formula	symmetry	case	method	result	expt.
Co2Si	Pnma	-	revTPSS	cell volume per atom 10.2 Å^3/atom	volume = 10.89 Å³/atom (diffraction)
rhodochrosite (manganese(II) carbonate)	R-3c	-	PBE0	E<sub>form</sub> -1.75 eV atom⁻¹	formation enthalpy = -895 kJ/mol, or -1.86 eV/atom (298 K)
delafossite CuLaO<sub>2</sub>	R-3m	-	HSEsol	a-axis length 3.809 Å; c lattice constant 16.831 Å	a = 3.833, c = 17.092 Å (delafossite)
α-BeCl2	Ibam	-	vdW-DF2	E<sub>form</sub> -1.68 eV atom⁻¹	formation enthalpy = -494 kJ/mol (SiS2 type)
SiI4	Pa-3	-	r²SCANh	cell volume per atom 46.7 Å^3/atom	volume = 42.98 Å³/atom (diffraction)
inverse spinel magnesium ferrite	Imma	-	vdW-DF3-opt2	net spin moment 0.02 Bohr magnetons per atom	MgFe2O4 (spinel, Fd-3m): saturation moment per atom = 0.157 μB (extrapolated to 0 K)
GaYBa<sub>2</sub>Te<sub>5</sub>	Cmc2<sub>1</sub>	-	r²SCAN	a-axis length 4.488 Å; b lattice parameter 20.445 Å; c lattice constant 14.272 Å	a = 4.441, b = 20.035, c = 14.053 Å (153 K, diffraction, on the paper's own axes)
Rb<sub>4</sub>GeP<sub>4</sub>S<sub>12</sub>	C2/c	on the r2SCAN+rVV10 structure	HSE06 with spin-orbit coupling	theoretical electronic band gap 3.16 eV	Rb4GeP4S12 (monoclinic): band gap = 3.0 eV
NaBaP3O9	P212121	-	HSE06	theoretical electronic band gap 7.38 eV	-
zinc-blende aluminum nitride	-	-	r²SCAN+D3	zone-center transverse-optic mode frequency ω<sub>TO</sub> 673 cm^-1	zone-centre TO phonon = 655 cm⁻¹ (zincblende)
InCsCl<sub>3</sub>	I4/m	on the r2SCAN+rVV10 structure	G0W0 from r²SCAN	theoretical smallest direct gap 3.69 eV	optical gap = 3.0 eV (charge-ordered distorted double perovskite, 300 K, optical absorbance)
galena (PbS)	Fm-3m	-	PBE+D3	B<sub>0</sub> 58 GPa	bulk modulus = 51 GPa (alpha, rock salt (B1), angle-dispersive powder XRD in DAC)